Simulation summary

- wurtzite aluminum nitride (P6$_3$mc), shear strain of +2.25% between the [0001] and [1$\bar{1}$00] directions: GW (G₀W₀@PBE) calculated smallest valence-to-conduction band gap at the same k-point 5.763 eV [experimental value: unstrained AlN (wurtzite, P63mc): band gap = 6.23 eV]
- lithium thiogallate (R3m): optB88-vdW calculated smallest valence-to-conduction band gap at the same k-point 0.633 eV [experimental value: LiGaS2 (orthorhombic Pna21): band gap = 4.15 eV (single crystal, optical absorption)]